Calculated properties

r2SCAN+rVV10 predicts that Zn3SnGeTe5 [R3m] has a computed E_gap of 0.90 eV.
HSE06 predicts that PdPtS2 [P42/m] has a computed E_gap of 0.86 eV.
HSE06 predicts that Na₃ScF₆ [Ia3̄] has a computed E_gap of 8.80 eV.
r²SCAN gives Li₄Ti₄O₇N [Pmm2] a computed E_gap of 0.00 eV.
Experimentally, Mg3As2 (cubic, Ia-3) has a band gap of 2.6 eV. HSE06 predicts that Mg3As2 [I41/acd] has a computed E_gap of 1.93 eV.
HSE06 gives Cd₃SiAs₆ [Pnn2] a computed E_gap of 1.05 eV.
In experiments on LiCuS (phase not stated), the optical gap is 2.0 eV (indirect transition assumed, sputtered film, optical transmission and reflection). r2SCAN+D4 gives LiCuS [R3̄m] a computed E_gap of 1.01 eV.
r²SCAN predicts that MgCd₂Sb₂ [P4₂/nmc] has a computed E_gap of 0.35 eV.
r²SCAN gives NaInSn2P4 [I-4] a computed E_gap of 0.85 eV.
HSE06 gives PtSnO4 [I4/m] a computed E_gap of 3.31 eV.
r²SCAN predicts that LiMnRu₈ [P6̄m2] has a computed E_gap of 0.00 eV.
Experimentally, LiNbO3 (R3c) has an optical gap of 3.8 eV (optical absorption). HSE06 predicts that LiNbO3 [Pnma] has a computed E_gap of 3.98 eV.
HSE06 predicts that CuBO₂ [I4̄2d] has a computed E_gap of 2.89 eV.
HSE06 gives Cs₆Cd₆Te₁₁ [Pbam] a computed E_gap of 1.94 eV.
r2SCANh predicts that Na₂BiTi₂NbO₃F₁₂ [Cc] has a computed E_gap of 5.07 eV.
In the lab, GaTaO4 (P2/c) shows a band gap of 4.61 eV (powder, diffuse reflectance). HSE06 predicts that GaTaO₄ [Cmmm] has a computed E_gap of 3.63 eV.
HSE06 gives NaAlGe₅ [P1] a computed E_gap of 0.80 eV.
HSE06 predicts that ordered Sn₀.₅Ge₀.₂₅Si₀.₂₅ [I4̄2d] has a computed E_gap of 0.59 eV.
r²SCAN gives Sr₂LaAlGe₂O₉ [C2/c] a computed E_gap of 4.13 eV.
r²SCAN gives IrSbS3 [Pnma] a computed E_gap of 0.76 eV.
Measurements on Tl2Hg3S4 (C2/c) find an optical gap of 2.05 eV (at an unstated temperature). HSE06 gives Tl₂Hg₃S₄ [C2/c] a computed E_gap of 2.32 eV.
r²SCAN gives Ca₃Al₂Ge₂ [Immm] a computed E_gap of 0.00 eV.
In experiments on HgSe (F-43m), the band gap is 0.0 eV (zero-gap material). DD-RSH-CAM with spin-orbit coupling gives cinnabar-type HgSe a computed E_gap of 1.51 eV.
G0W0 with spin-orbit coupling predicts that Ruddlesden-Popper Sr₃Hf₂O₇ [Cmc2₁] has a computed E_gap of 6.49 eV.
HSE06 predicts that Lu4Ti3O12 [P1] has a computed E_gap of 4.55 eV.
HSE06 predicts that Mg₄CuAg₃Sb₄ [I4̄c2] has a computed E_gap of 0.32 eV.
HSE06+D3 gives NbTcS₄ [Pmma] a computed E_gap of 0.73 eV.
r²SCAN predicts that ordered Ag₃Sn₃.₅Ge₁.₅P₆ [R3] has a computed E_gap of 0.56 eV.
TASK predicts that AgTaO₃ [R3̄c] has a computed E_gap of 2.81 eV.
r²SCAN gives CaGaAl₃ON₄ [R3m] a computed E_gap of 3.70 eV.
HSE06 predicts that BeAl₂Ta₂O₉ [R3̄c] has a computed E_gap of 5.28 eV.
r2SCAN+rVV10 predicts that CsGeCl₃ [Cmc2₁] has a computed E_gap of 1.92 eV.